rhombohedral Al5As3P2 in R3m was studied in DFT (LDA), where its mean atomic volume equals 21.4 Å3/atom. Within PET-OMAD-S (machine-learned potential), trigonal magnesium zinc oxide MgZnO2 in P3m1 (+1.2% biaxial strain parallel to (0001)) is found to have a mean atomic volume of 12.0 Å3/atom. Within SevenNet-0+D3(BJ) (machine-learned potential), orthorhombic yttrium aluminum nitride YAl2N3 in Cmc21 (under uniaxial strain of +2% in the [010] direction) is found to have a mean atomic volume of 12.4 Å3/atom. Within PET-OMat-S (machine-learned potential), orthorhombic molybdenum telluride MoTe2 in Pnnm is found to have a mean atomic volume of 24.3 Å3/atom. As measured, MoTe2 (P63/mmc) has a volume of 24.96 Å³/atom (diffraction). monoclinic scandium aluminum nitride Sc2AlN3 in C2/m (under uniaxial strain of -3% in the [100] direction) was studied in DFT-PBEsol, where its mean atomic volume equals 10.2 Å3/atom. Within DFT-PBE, orthorhombic B2C4Lu2Ni3 in Cmmm is found to have a mean atomic volume of 9.5 Å3/atom. rhombohedral zinc hafnium tin oxide Zn2HfSnO6 in R3 was studied in DFT-PBE, where its mean atomic volume equals 11.9 Å3/atom. TiSi in F-43m was studied in DFT (LDA), where its mean atomic volume equals 22.7 Å3/atom. spinel CdSe4Y2 was studied in PET-OMAD-S (machine-learned potential), where its mean atomic volume equals 28.0 Å3/atom. Within PET-MAD-S 1.6 (machine-learned potential), Nb2Ti6Si7Ge in Pmmm (at 2 GPa) is found to have a mean atomic volume of 14.7 Å3/atom. monoclinic magnesium zinc sulfide MgZnS2 in Cm (+1.2% biaxial strain parallel to (001)) was studied in DFT-PBEsol, where its mean atomic volume equals 21.1 Å3/atom. monoclinic palladium cobalt silicide PdCoSi2 in P21/m (under uniaxial strain of +0.75% in the [100] direction) was studied in DFT-PBE, where its mean atomic volume equals 13.4 Å3/atom. Within PW91, hexagonal sodium niobium sulfide NaNbS2 in P63/mmc is found to have a mean atomic volume of 18.1 Å3/atom. As measured, it has a volume of 17.81 Å³/atom (diffraction). Within PET-OMAD-S+D3(BJ) (machine-learned potential), monoclinic tungsten molybdenum sulfide WMoS4 in C2/m (at 6 GPa) is found to have a mean atomic volume of 15.4 Å3/atom. Within PET-OMat-S (machine-learned potential), zinc-blende CdSe (under uniaxial strain of -3% in the [001] direction) is found to have a mean atomic volume of 29.7 Å3/atom. Experimentally, unstrained CdSe (P63mc) has a volume of 28.05 Å³/atom (diffraction). Within DFT-PBE, monoclinic AuCuSi4Sn4 in C2 is found to have a mean atomic volume of 21.4 Å3/atom. orthorhombic indium gallium aluminum phosphide InGaAl2P4 in Pmm2 was studied in GFN1-xTB (tight binding), where its mean atomic volume equals 22.7 Å3/atom. Within DFT-PBEsol, α-Si3Ta5 in I4/mcm (+0.8% biaxial strain parallel to (001)) is found to have a mean atomic volume of 15.8 Å3/atom. Experiment gives unstrained Si3Ta5 (I4/mcm) a volume of 15.44 Å³/atom (diffraction). tetragonal C3N4Ti7 in I4mm (at 1.5 GPa) was studied in DFT-PBEsol, where its mean atomic volume equals 9.5 Å3/atom. tetragonal cobalt hafnium silicide Co4Hf4Si7 in I4/mmm (+3% biaxial strain parallel to (001)) was studied in DFT-r2SCAN, where its mean atomic volume equals 14.2 Å3/atom. wurtzite SZn in P63mc (-2% biaxial strain parallel to (0001)) was studied in Stillinger-Weber (force field), where its mean atomic volume equals 19.4 Å3/atom. Measurements on unstrained SZn (P63mc) find a volume of 19.81 Å³/atom (diffraction). Within DFT-PBEsol, rhombohedral lead zinc selenide PbZnSe2 in R3m is found to have a mean atomic volume of 29.1 Å3/atom. trigonal Ge4Si3Zr in P3m1 was studied in DFT-PBE, where its mean atomic volume equals 23.6 Å3/atom. Bi3Sb5 in Cm (Cm order with 58% unlike pairs) was studied in SevenNet-l3i5 (machine-learned potential), where its mean atomic volume equals 34.1 Å3/atom.